DFT results

Compound; Symmetry; Functional; Remark; Largest spin moment on one atom [μB]; measured
Li2CuW2O8; P-1; DFT-PBE; -; 0.598; ordered moment 0.65 μB (for Cu, at 1.5 K, by neutron diffraction, on a polycrystal)
Ca6Y2Co4O15; C2; PBE+U; -; 3.000; -
VO2; P3121; DFT-PBE; doubtful: differences from other cells or methods may come from unequal k-meshes, smearings or other settings; 0.758; -
Zr2Ni2In; P4/mbm; DFT-PBE; -; 0.000; -